Calculated properties

C₂GeSi in #12 (at p = 6 GPa) was studied in DFT (PBE), where its volume equals 10.9 Å³ per atom.
Co2HfWO8 in Amm2 was studied in DFT (PBE) (remark: not the ground state), where its volume equals 14.0 Å³ per atom.
1T-NbSe₂ was studied in DFT-LDA, where its volume equals 20.6 Å³ per atom. As measured, NbSe2 (P-6m2) has a volume of 21.56 Å³/atom (diffraction).
Mg2Pb3Se5 in I4/mmm (+1.6% uniaxial strain along [100]) was studied in DFT (PBE), where its volume equals 27.1 Å³ per atom.